Computed values

When Ca2IrO4 (P-62m) is measured, the volume is 11.70 Å³/atom (diffraction).
Q: What does DFT (r2SCAN) give for orthorhombic Ca2IrO4 (space group #55)?
A: The V/N is 12.4 A^3/atom.

Task: estimate the DFT (r2SCAN) result for MnRu3Si4 (space group Im-3m).
Answer: V/N 12.0 A^3/atom

Q: What does DFT (r2SCAN) give for orthorhombic CoGaB (space group #51)?
A: The V/N is 11.1 A^3/atom.

Task: estimate the r2SCAN+rVV10 result for monoclinic ScNbSe4 (space group #12).
Answer: V/N 23.1 A^3/atom

Q: What does DFT (r2SCAN) give for orthorhombic SrRuO4 (space group #57)?
A: The V/N is 12.3 A^3/atom.

Task: estimate the DFT (r2SCAN) result for orthorhombic HoTi3Sn (space group #51).
Answer: V/N 21.2 A^3/atom

Q: What does DFT (r2SCAN) give for rhombohedral ZnMo3O7 (space group #146)?
A: The V/N is 11.2 A^3/atom.

Measurements on ZrO2 (P21/c) find a volume of 11.74 Å³/atom (diffraction).
Q: What does r2SCAN+U give for anatase-type ZrO2 (space group I41/amd)?
A: The V/N is 14.4 A^3/atom.

As measured, HfO2 (P21/c) has a volume of 11.53 Å³/atom (diffraction).
Q: What does DFT (r2SCAN) give for monoclinic HfO2 (space group #11) (without spin polarization)?
A: The V/N is 11.6 A^3/atom.

Q: What does DFT (r2SCAN) give for rhombohedral CoAl3O6 (space group #148)?
A: The V/N is 8.5 A^3/atom.

Task: estimate the DFT (r2SCAN) result for monoclinic TaMoO4 (space group #13).
Answer: V/N 11.5 A^3/atom

Q: What does r2SCAN+rVV10 give for monoclinic Pd5As3 (space group #11)?
A: The V/N is 16.0 A^3/atom.